Pb2BO3Br (P321): theory against experiment

Lattice constant c: calculated: r2SCAN meta-GGA 6.767 Å | experiment: 6.733 Å
Lattice constant a: calculated: r2SCAN meta-GGA 4.996 Å | experiment: 4.96 Å
Band gap: calculated: mBEEF 3.81 eV; HSE06 hybrid DFT 4.28 eV; DFT-LDA 3.16 eV; r2SCAN+rVV10 3.62 eV; optB88-vdW 3.25 eV; DD-r2SCANH 5.04 eV; DFT (PBEsol) 3.25 eV; DFT (PBE) 3.33 eV; AM05 3.34 eV; WC 3.22 eV; r2SCAN meta-GGA 3.70 eV; LAK 3.72 eV; vdW-DF3-opt2 3.22 eV; DSH 5.16 eV | experiment: 3.33 eV (UV absorption edge)